Simulation summary

ZrMoN$_{2}$ [R$\bar{3}$m], biaxially strained by -1.5% in the (0001) plane; PBEsol; unit cell dimension a: 3.117 Å; c: 15.19 Å; density ρ: 8.389 g cm⁻³; average distance from each atom to its closest neighbor: 2.192 Å; minimum first-shell coordination distance d$_{min}$ of Mo: 2.184 Å; maximum distance from Mo to its first-shell neighbors: 2.184 Å
SnO [Cmc2$_{1}$], under 6 GPa; rev-vdW-DF2; unit cell dimension a: 4.620 Å; b: 4.728 Å; c: 11.34 Å; density ρ: 7.226 g cm⁻³; average distance from each atom to its closest neighbor: 2.147 Å; minimum first-shell coordination distance d$_{min}$ of O: 2.147 Å; vs experimental value: SnO (Cmc21): a = 5, b = 5.72, c = 11.12 Å (diffraction, on the paper's own axes); SnO (tetragonal, P4/nmm) at ambient pressure: density 6.446 g/cm³ (273 K)
GeSiC [P3m1]; PBEsol; unit cell dimension a: 3.284 Å; c: 8.848 Å; density ρ: 4.529 g cm⁻³; average distance from each atom to its closest neighbor: 2.014 Å
NaBiTe2 [I41/amd]; r2SCAN; unit cell dimension a: 6.313 Å; c: 13.03 Å; density ρ: 6.231 g cm⁻³; average distance from each atom to its closest neighbor: 3.139 Å; minimum first-shell coordination distance d$_{min}$ of Na: 3.159 Å; maximum distance from Na to its first-shell neighbors: 3.384 Å